| Compound | Space group | Case | Theory | Remark | Result | experimental value |
|---|---|---|---|---|---|---|
| MgAg₂SnSSe₃ | Cm | - | ωB97X | - | computed band gap 5.49 eV | - |
| FeCo₄Mn | P6/mmm | +2.4% uniaxial strain along [0001] | r2SCAN | doubtful | volume 11.8 Å³/atom | - |
| MgYSiGe₂ | P3m1 | on the lattice of MgYGaGe2 | HSE06 | - | computed band gap 0.00 eV | - |
| CsScCdF₆ | P312 | - | PBEsol | - | lowest optical phonon at the zone centre (negative if imaginary) 56.40 cm⁻¹ | - |
| 3R-MoS₂ | R3m | +2% uniaxial strain along [0001] | rev-vdW-DF2 | - | volume 18.1 Å³/atom | unstrained MoS2 (R3m): volume = 17.61 Å³/atom (diffraction) |
| InGaPBi | P3m1 | - | PBEsol | without LO-TO splitting | highest zone-center phonon 318 cm-1 | - |
| Mg3HgS3Se | Cm | - | AM05 | - | computed smallest direct gap 1.556 eV | - |
| Mg₂Cd₃Se₂Te₃ | Imm2 | at 2 GPa | r2SCAN | - | longest distance from Mg to its first shell of neighbours 2.744 Å; change in volume -4.140 % | - |